Simulation summary

Within DFT-r2SCAN, MgCd₃C₄O₁₂ (R-3, no. 148) is found to have a V/N of 10.9 Å^3/atom.

Within DFT-r2SCAN, CoFe₄SiB₂ (I4/mcm, no. 140) is found to have a largest local moment of 2.27 μ_B, a volume magnetization μ0M of 1.52 T, a modulus of the electron spin polarization P(EF) of 54 % and a FM stabilisation energy against the most favourable competing order of 17 meV per magnetic atom. When CoFe4SiB2 (alloy, tetragonal Cr5B3 type, I4/mcm) is measured, the saturation moment per atom is 0.905 μB (5 K, SQUID magnetometry).